We ran PET-MAD-S 1.6 (machine-learned potential) on ScTi2N3 (space group Immm, orthorhombic) and found that its Hill-averaged shear modulus G_H is 163.2 GPa, its Hill-averaged Young's modulus is 401.4 GPa, its Poisson's ratio (Voigt–Reuss–Hill average) is 0.229, its longitudinal wave speed c_L in a polycrystal is 9.627 km/s, its v_t (polycrystal) is 5.705 km/s and its Debye temperature from elastic constants is 870.8 K.
We ran mBEEF on Al3NAs2 (space group I-4m2, tetragonal) (-0.75% [110] uniaxial strain) and found that its calculated minimum direct band gap is 0.632 eV.
We ran SevenNet-l3i5 (machine-learned potential) on MgV2Te4 (space group C2/m, monoclinic) and found that its Hill-averaged shear modulus G_H is 19.04 GPa, its Hill-averaged Young's modulus is 49.11 GPa, its Poisson's ratio (Voigt–Reuss–Hill average) is 0.289, its longitudinal wave speed c_L in a polycrystal is 3.304 km/s, its v_t (polycrystal) is 1.799 km/s and its Debye temperature from elastic constants is 202.5 K.
When SrPtTeO6 (space group P312) is calculated with DFT (PBEsol) (remark: without LO-TO splitting), the top zone-centre optical mode is 657 1/cm.
When ordered In0.4Ga0.6P0.4As0.6 (space group Imm2, orthorhombic) (+2% biaxial (001) strain at constant perpendicular cell length) is calculated with HSE06 hybrid DFT (remark: without LO-TO splitting), the top zone-centre optical mode is 337 1/cm.
When Zn6S2Se3Te (space group P3m1, trigonal) is calculated with PET-OMat-S (machine-learned potential), the Hill-averaged shear modulus G_H is 25.60 GPa, the Hill-averaged Young's modulus is 66.60 GPa, the C11 is 91.05 GPa, the C12 is 40.89 GPa, the C13 is 31.84 GPa and the C33 is 110.4 GPa.
When CaGe4O9 (space group C2) (-1% biaxial strain in the (010) plane) is calculated with r2SCAN meta-GGA, the min. optical phonon freq. at Γ (imag. as negative) is 102.8 1/cm, the ε_∞ (isotropic average) is 3.271 and the long-wavelength index of refraction (isotropic average) is 1.808.
When ordered Cd0.2Zn0.8Te (space group P3m1, trigonal) is calculated with r2SCAN meta-GGA, the effective mass of electrons is 0.11 mₑ.
We ran HSE06 hybrid DFT on Ca2AuBi (space group Fm-3m) and found that its mean atomic volume is 28 Å³/atom.
We ran HSE06 hybrid DFT on La2W2O9 (space group P-1) and found that its calculated minimum direct band gap is 4.481 eV.
We ran DFT-LDA on CuAu-ordered CuInSe2 (under biaxial strain of -3% in the (001) plane) and found that its mean atomic volume is 24 Å³/atom. When unstrained CuInSe2 (I-42d) is measured, the volume is 24.26 Å³/atom (diffraction).
When YWN3 (space group R3c, rhombohedral) (-1% [11-20] uniaxial strain) is calculated with PET-OMat-S+D3(BJ) (machine-learned potential), the mean atomic volume is 12 Å³/atom.
When La2Rh3Zn (space group R-3m, rhombohedral) is calculated with DFT (PBEsol) (remark: without LO-TO splitting), the top zone-centre optical mode is 269 1/cm.
When MgAg2SnSe4 (space group P-42m, tetragonal) (+1.5% [001] uniaxial strain) is calculated with HSE06 hybrid DFT, the calculated energy gap is 1.0 eV.
We ran Hartree-Fock on AgMnInS3 (space group P1, triclinic) (under biaxial strain of +2% in the (001) plane) and found that its maximum local spin moment is 4.781 μ_B, its elastic strain energy is 5.595 meV atom⁻¹ and its average in-plane stress (tensile positive) is 1.657 GPa.
We ran r2SCAN+D3(BJ) on LaBr2 (space group R3m, rhombohedral) (under biaxial strain of +2.4% in the (0001) plane) and found that its strain perpendicular to the (0001) plane is -1.739 %.
When Hf2Ti2CN (space group Pm, monoclinic) is calculated with r2SCAN+D3(BJ), the E_f is -1.1 eV atom⁻¹.
We ran r2SCAN meta-GGA on ordered Ba0.5Sr0.5CaSn (space group Pmn21, orthorhombic) and found that its calculated energy gap is 0.6 eV.
We ran PET-OMat-S (machine-learned potential) on AlNbO4 (space group I-4m2, tetragonal) (under biaxial strain of -1% in the (001) plane) and found that its mean atomic volume is 12 Å³/atom.
We ran r2SCAN meta-GGA on Pb5Se4Te (space group C2/m) (-0.75% uniaxial strain along [001]) and found that its min. optical phonon freq. at Γ (imag. as negative) is 15.88 1/cm.
We ran DFT (PBEsol) on Pb2ZnSnTe4 (space group R-3m, rhombohedral) (remark: without LO-TO splitting) and found that its top zone-centre optical mode is 133 1/cm.
When CsLiZnF6 (space group P312, trigonal) is calculated with r2SCAN+SOC, the DOS within ~0.2 eV of E_F is 1.106 states/eV per atom.
When AlB2N3 (space group P-4m2) (at 4.5 GPa) is calculated with HSE06 hybrid DFT, the mean atomic volume is 7 Å³/atom.
When Rb2KInI3Br (space group Pm, monoclinic) is calculated with PET-OMat-S (machine-learned potential), the E_f is -1.4 eV atom⁻¹.
When BaSnF6 (space group R-3m, rhombohedral) is calculated with DFT (PBEsol), the mean atomic volume is 15 Å³/atom.
We ran HSE06 hybrid DFT on CaAu3B (space group P4mm, tetragonal) and found that its min. optical phonon freq. at Γ (imag. as negative) is 37.92 1/cm.
We ran rev-vdW-DF2 on AsSeCl (space group R3m, rhombohedral) and found that its effective mass of electrons is 0.27 mₑ.
When InGaZnO4 (space group R3m) (+1% biaxial strain in the (10-10) plane) is calculated with HSEsol, the calculated minimum direct band gap is 2.743 eV. When unstrained InGaZnO4 (R-3m) is measured, the band gap is 3.5 eV (single crystal).
When TiPH (space group F-43m, cubic) is calculated with r2SCAN meta-GGA, the DOS within ~0.2 eV of E_F is 0.644 states/eV per atom and the ⟨v_F⟩ is 2.486 10⁵ m/s.
When CaPdO3 (space group P6322, hexagonal) is calculated with SG4, the mean atomic volume is 13 Å³/atom.
When Y3Sb2Te (space group P-3m1, trigonal) is calculated with HSE12, the mean atomic volume is 29 Å³/atom.
We ran r2SCAN meta-GGA on Na2LaTlI6 (space group R3, rhombohedral) (under 2 GPa pressure) (remark: without LO-TO splitting) and found that its top zone-centre optical mode is 173 1/cm.